DFT results

With r2SCAN+rVV10, we obtain for FePdSnGeS4 in P21/c (no spin) a mass density of 5.63 g/cm3 and an E_coh per atom of 4.08 eV atom⁻¹. Calculations on monoclinic Bi3Sb5Te3Se9 (001) in P21/m, no. 11 with r2SCAN+rVV10 yield an ionisation energy of 5.58 eV. Calculations on tetragonal bismuth cuprate in I4/mmm, no. 139 with hybrid DFT (HSE06) yield a volume per atom of 13.6 Å3/atom. Experimentally, Bi2CuO4 (P4/ncc) has a volume of 14.96 Å³/atom (75 K, diffraction). With r2SCAN+rVV10, we obtain for monoclinic Y2PtP2S in Pm, no. 6 a magnetic moment of 0.00 μ_B/atom. With DFT (r2SCAN), we obtain for tetragonal RuOs2O6 in P42/mnm, no. 136 a mass density of 10.08 g/cm3, a ΔE vs. competing phases of -4 meV/atom, an E_coh per atom of 5.52 eV atom⁻¹ and a DOS at the Fermi level of 0.38 per eV per atom. With r2SCAN+U, we obtain for monoclinic SrLa2CoO6 in C2/m, no. 12 a volume per atom of 14.4 Å3/atom. With DFT (r2SCAN), we obtain for monoclinic Na4WO5 in P21/c, no. 14 a ΔE_f of -2.17 eV atom⁻¹. With r2SCAN+U, we obtain for monoclinic SrFe2O4 in P21, no. 4 a mass density of 4.20 g/cm3 and a ΔE vs. competing phases of 8 meV/atom.